Calculated properties

Li3Ti2O5 (Cm, #8) was studied in r²SCAN+U, where its atomic volume equals 9 Å3/atom.
Within r²SCAN, ThTaO4Cl (P-1, #2) is found to have an atomic volume of 18 Å3/atom.
BaBe2O3 (P6/mmm, #191) was studied in HSE06, where its atomic volume equals 14 Å3/atom.
Within r²SCAN, Mg2NI (I-42d, #122) is found to have an atomic volume of 21 Å3/atom.
pyrochlore La2Hf2O7 (Fd-3m) was studied in r²SCAN, where its atomic volume equals 14 Å3/atom.
pyrochlore Pr2Tc2O7 was studied in r²SCAN, where its atomic volume equals 13 Å3/atom.
Measurements on PbGeO3 (P2/c) find a volume of 15.95 Å³/atom (diffraction). Within PBE, PbGeO3 (R-3, #148) is found to have an atomic volume of 18 Å3/atom.
Experimentally, Ag2HgO2 (P41212) has a volume of 16.05 Å³/atom (diffraction). Within r²SCAN, Ag2HgO2 (P41212, #92) is found to have an atomic volume of 16 Å3/atom.